Calculated properties

[r²SCAN] CaLa2HfO6 (space group P21/c, monoclinic): V/N = 14.5 A^3/atom
[GGA-PBEsol] Bi2In2Sb2Te9, Cd substituting for Bi in a sheet, 1 in 4 (remark: doubtful): WF = 5.16 eV
[rev-vdW-DF2] Sr3LiIn2 (space group P2/m, monoclinic): DOS near EF (about ±0.4 eV) = 0.749 states/eV per atom
[optB88-vdW] CaMgCu (space group P21/c, monoclinic), In_Mg center, 1/8 substitution (remark: doubtful: it includes the strain energy of another functional's geometry): substitution energy E_sub = -0.52 eV
[r²SCAN+D3(BJ)] Sb2Se2Te (space group Cm): V/N = 28.8 A^3/atom [measured: Sb2Se2Te (R3m): volume 28.79 Å³/atom (diffraction)]
[DFT-LDA] VPtSe4, P_Se center (site 3 of 4) in a sheet, P doping level: 3.12% (remark: doubtful): WF = 4.94 eV
[HSE] NbTe4 (niobium tetratelluride) (space group C2/c, monoclinic), Bi_Nb center, 1/6 substitution (remark: doubtful: it includes the strain energy of another functional's geometry): substitution energy E_sub = 2.71 eV
[r²SCAN] Ti2NbSn (space group Ama2, orthorhombic), (110) facet, slab thickness = 4.3 Å: mean distance to the closest neighbouring atom = 2.712 Å, film thickness (nucleus to nucleus) = 2.834 Å, smallest interatomic separation = 2.631 Å
[SevenNet-0 (machine-learned potential)] Fe2Ga2S5 (space group P-3m1) (remark: not the ground state; doubtful: it includes the strain energy of another functional's geometry): ΔHf = -0.44 eV/atom
[M05] Cd8SeTe7 (space group R3m, rhombohedral), neutral V_Te center (site 4 of 7), 48-atom supercell: calculated max. energy gap near EF = 2.212 eV, calculated energy of the lowest unoccupied state relative to the highest occupied state = 2.212 eV
[PET-OMat-S (machine-learned potential)] rock-salt indium mononitride (space group Fm-3m, cubic), Ag_In center, 1/16 substitution: substitution energy E_sub = 2.69 eV
[vdW-DF-cx] CsInBr3 (space group P-1, triclinic), I_Br center (site 1 of 3), 1/18 substitution: calculated max. energy gap near EF = 2.656 eV, calculated energy of the lowest unoccupied state relative to the highest occupied state = 2.656 eV
[HSEsol] BeZn3Se4 (space group I-42m, tetragonal), (100) facet, slab thickness = 13.8 Å: valence band maximum below the vacuum level = 6.62 eV
[r²SCAN] Ir4Co (space group I4/m): a-axis length = 6.002 Å, c-axis lattice parameter = 3.809 Å, mass density = 20.03 g cm⁻³, mean distance to the closest neighbouring atom = 2.662 Å, average distance from Co to its 12 nearest neighbors = 2.682 Å
[r²SCAN] Sr4N2BrI (space group R-3m, rhombohedral), P_N center, 1/8 substitution: a-axis length = 4.042 Å, c-axis lattice parameter = 45.29 Å, average distance from the dopant site to its 6 nearest neighbors = 2.864 Å, change in cell volume per atom = 3.583 %
[HSE12s] EuAgSeF, thin film exposing the (101) face, thickness ≈ 11 Å, S substituted for the outermost Se: maximum spin magnetic moment on a single atom = 6.901 μ_B
[BLYP] RhCo3 (space group Pm-3m, cubic), (311) facet, slab thickness = 4.3 Å: WF = 4.17 eV
[DFT-LDA] InSbSe3, Hg_In center in a sheet, 1/4 substitution: calculated max. energy gap near EF = 0.377 eV, calculated energy of the lowest unoccupied state relative to the highest occupied state = 0.000 eV
[GGA-PBEsol] BaAg4As2 (space group P42/mnm, tetragonal), (001) facet, slab thickness = 10.7 Å: DOS near EF (about ±0.2 eV) = 0.230 states/eV per atom
[r²SCAN] WMo2O6 (space group P42/mnm, tetragonal), (001) facet, slab thickness = 16.2 Å: surface formation energy = 1.19 J/m^2
[r²SCAN] bcc Fe (space group Im-3m): calculated band gap = 0.00 eV [measured: band gap 0 eV (a metal, no gap)]
[B3PW91] Sc2InGaN4 (space group R3m, rhombohedral): calculated max. energy gap near EF = 2.480 eV, calculated energy of the lowest unoccupied state relative to the highest occupied state = 2.480 eV
[HSE12s] Ta6Nb (space group R-3, rhombohedral), (10-11) facet, slab thickness = 8.2 Å (remark: doubtful: it includes the strain energy of another functional's geometry): surface formation energy = 2.90 J/m^2
[r²SCAN] RbNa4I5 (space group C2/m), (100) surface, 13.4 Å film: surface formation energy = 0.21 J/m^2
[HSE] MgHf5Ir6 (space group Immm), (001) surface, 19.6 Å film: WF = 4.54 eV
[DFT-LDA] ZrSeTe (space group Cm, monoclinic), Cl_Te center (site 1 of 4), 1/12 substitution: DOS near EF (about ±0.4 eV) = 0.308 states/eV per atom
[MVS] Sc4Pt2CuZn, thin film exposing the (11-20) face, ~9 Å thick ({110} of the parent cubic lattice): WF = 3.74 eV
[r²SCAN-L] Ni9SiSb2 (space group P4/mmm, tetragonal), neutral Sb_Si center, 48-atom supercell: DOS near EF (about ±0.4 eV) = 0.707 states/eV per atom
[MACE-MPA-0 (machine-learned potential)] Rb2OsO4 (space group I-42m, tetragonal) (remark: doubtful: it relaxed to a cell whose proportions differ from the given one's by over 8%; without LO-TO splitting): maximum zone-center phonon frequency (no LO-TO splitting) = 848 cm⁻¹
[DSH] Li2B4O7 (dilithium tetraborate) (space group I41cd, tetragonal), As_O center (site 3 of 4), 1/28 substitution: calculated energy of the lowest unoccupied state relative to the highest occupied state = 4.590 eV, total spin magnetic moment of the cell = 1 μ_B, maximum spin magnetic moment on a single atom = 0.257 μ_B
[HISS] HfMoO4 (space group I41/amd, tetragonal), (110) facet, slab thickness = 7.0 Å: EA = 1.94 eV
[GGA-PBEsol] BaEuFe2O5 (space group P4/mmm, tetragonal) (remark: not the ground state): a-axis length = 3.860 Å, c-axis lattice parameter = 7.373 Å